First-principles data

| formula | symmetry | case | method | volume [Å^3/atom] | experiment |
|---|---|---|---|---|---|
| ReTiS3Se | P3m1 | - | PBE+D3(BJ) | 18.4 | - |
| AlB3P4 | Pmm2 | at 1 GPa | PBE+D3(BJ) | 16.3 | - |
| Hg3Sb2 | Pn-3m | - | DFT (PBEsol) | 30.8 | - |
| TiF | P4_2/mmc | at 10 GPa | DFT (PBEsol) | 12.5 | - |
| ScYO3 | C2/m | at 12 GPa | PET-OMAD-S (machine-learned potential) | 11.3 | - |
| PbYPS | P4/mmm | - | DFT (PBE) | 24.7 | - |
| ThB6 | Pm-3m | +1.6% biaxial strain in the (001) plane | DFT (PBEsol) | 10.0 | unstrained ThB6 (Pm-3m): volume 9.94 Å³/atom (diffraction) |
| ZnCdSeTe | P3m1 | - | MACE-MPA-0+D3(BJ) (machine-learned potential) | 28.7 | - |